| crystal | space group | system | method | remark | result | expt. |
|---|---|---|---|---|---|---|
| RhIrBaC2 | I-4m2 | - | r2SCAN-L | - | DOS near EF (about ±0.2 eV) 0.205 states/eV per atom | - |
| Sn3SiGe4 | Cm | ε_[001] = +3%, uniaxial | HSE06 hybrid DFT | - | theoretical bandgap energy 0.00 eV | - |
| TaNb2TiC4 | Pmm2 | - | HSE06 hybrid DFT | - | ΔEf -0.81 eV per atom | - |
| Pt3In2Cu | P-3m1 | - | r2SCAN meta-GGA | - | ρλ along the c-axis 13.03 10⁻¹⁶ Ω m² | - |
| Li2SiSeS2 | Cc | - | GGA-PBEsol | - | G_Hill 14.78 GPa; Young's modulus (Voigt–Reuss–Hill average) 38.83 GPa; largest normal-mode wavenumber at the simulation cell's Brillouin-zone center 577.7 cm⁻¹; energy relative to the composition-weighted average of Li2SiSe3 and Li2SiS3 in their Cc forms -8.788 meV per atom; VRH Poisson's ratio 0.314; aggregate compressional wave velocity VP 4.652 km/s | - |
| ScTlSe2 | P63/mmc | - | GGA-PBEsol | - | CBM effective mass 0.88 m_e | - |
| V2TiS3Se3 | P3m1 | - | r2SCAN+D3(BJ) | - | ΔEf -1.12 eV per atom | - |
| SrMgO2 | P4/mmm | - | r2SCAN+D3(BJ)-ATM | - | V/N 13.8 A^3/atom | - |
| rock-salt InSe | Fm-3m | ε_[001] = +3%, uniaxial | GGA-PBEsol | - | lowest ω_opt(Γ) (< 0 if imaginary) 54.19 cm⁻¹ | - |
| AlInCuLiSe4 | I-4 | - | WC | - | ΔEf -0.72 eV per atom | - |
| cubic Ti2C | - | - | PET-OMAD-S (machine-learned potential) | - | B0 138 GPa | - |
| CoCN2 | P63/mmc | - | HSE06 hybrid DFT | - | DOS near EF (about ±0.2 eV) 0.272 states/eV per atom | - |
| ScCoIr2B2 | Cccm | +2% biaxial strain in the (010) plane, other dimensions held | HSE06 hybrid DFT | - | strain energy 17.74 meV per atom; average in-plane stress (tensile positive) 11.32 GPa | - |
| Na2TlBiI3Br3 | P1 | - | DD-r2SCANH | - | theoretical bandgap energy 3.90 eV | - |
| CaSc2TiO6 | R3 | - | GGA-PBEsol | - | ε(0) 22.3 | - |
| Cu2SnS3 | Imm2 | - | PET-OMat-S (machine-learned potential) | - | lowest ω_opt(Γ) (< 0 if imaginary) 64.27 cm⁻¹ | - |
| NiY2P | Amm2 | - | SevenNet-0 (machine-learned potential) | - | lowest ω_opt(Γ) (< 0 if imaginary) 109.9 cm⁻¹ | - |
| Ca6La3SrBa2 | I4mm | +1.5% (110) biaxial strain | r2SCAN meta-GGA | - | DOS near EF (about ±0.4 eV) 1.431 states/eV per atom; strain energy 1.338 meV per atom; average in-plane stress (tensile positive) 0.319 GPa | - |
| HfCdO3 | R3c | - | DFT-LDA | - | ΔEf -3.01 eV per atom | - |
| Hg4S3Se | Pmn21 | - | Stillinger-Weber (force field) | - | B0 64 GPa | - |
| β-V2O5 | - | - | PET-OMAD-S+D3(BJ) (machine-learned potential) | without LO-TO splitting | highest Γ-point phonon frequency 1078 cm⁻¹ | highest zone-centre phonon 1017 cm⁻¹ (powder, Raman spectroscopy) |
| Cu2ScMg | P4/mmm | - | GGA-PBEsol | - | V/N 16.0 A^3/atom | - |
| Ti2Ta3N5 | P-6m2 | - | OFR2 | - | DOS near EF (about ±0.2 eV) 0.300 states/eV per atom; spin polarization near EF -18.84 %; maximum atom-resolved spin moment 0.588 μB | - |
| MnCdTe2 | Pmm2 | - | AK13 | not the ground state | maximum atom-resolved spin moment 4.537 μB | - |